{"formula": "CrMn2AuN", "sg": "P2", "case": "As replacing Au, 1 in 6", "xc": "MACE-MPA-0 (machine-learned potential)", "remark": "doubtful", "energy of substitution [eV]": 0.24}
{"formula": "L12 AuCu3", "sg": "Pm-3m", "case": "Lu substituting for Au, 1 in 8", "xc": "DFT-r2SCAN", "average DOS within approximately ±0.4 eV of the Fermi level [states/eV per atom]": 0.297}
{"formula": "(110)-oriented Ge3Se4 surface", "sg": "C2/m", "case": "7.1 Å film", "xc": "DFT-HSE06", "average DOS within approximately ±0.2 eV of the Fermi level [states/eV per atom]": 0.254}
{"formula": "D019 WIr3", "sg": "P63/mmc", "case": "Zr substituting for W, 1 in 6", "xc": "DFT-HSE06", "energy of substitution [eV]": -2.26}
{"formula": "K2RuBr6", "sg": "C2/m", "case": "neutral missing K atom, 36-atom cell, from the pure elements", "xc": "DFT-PBEsol", "energy of formation [eV]": 3.92}
{"formula": "Cs3MnCl5", "sg": "I4/mcm", "xc": "DFT-r2SCAN", "unit cell dimension a [Å]": 9.242, "unit cell dimension c [Å]": 14.87, "expt.": "a = 9.175, c = 14.883 Å (single crystal, 298 K, single-crystal X-ray diffraction)"}
{"formula": "Ti3Mo3Ge2Si", "sg": "P31m", "case": "neutral Ge vacancy, 27-atom cell", "xc": "DFT-HSE06", "average DOS within approximately ±0.4 eV of the Fermi level [states/eV per atom]": 0.477}
{"formula": "TiCo3", "sg": "C2/m", "xc": "DFT-r2SCAN", "remark": "doubtful", "average DOS within approximately ±0.4 eV of the Fermi level [states/eV per atom]": 0.868, "spin polarization around the Fermi energy [%]": -75.01, "maximum local spin moment [μB]": 1.464}
{"formula": "(11-20)-oriented Hg3S2Se surface", "sg": "P3m1", "case": "4.2 Å film", "xc": "HSEsol+SOC", "IP [eV]": 6.02}
{"formula": "Na2SrCoO4", "sg": "I-4", "case": "(100) surface, 11.4 Å film", "xc": "DFT-r2SCAN", "magnetization M [μB per atom]": 0.38}
{"formula": "SrCu2Al3", "sg": "Cmcm", "case": "Sn replacing Al (7-fold site), 1 in 12", "xc": "PBEsol+D3", "average DOS within approximately ±0.4 eV of the Fermi level [states/eV per atom]": 0.236}
{"formula": "Sc5Si3", "sg": "I4/mcm", "xc": "DFT-r2SCAN", "average DOS within approximately ±0.4 eV of the Fermi level [states/eV per atom]": 0.898}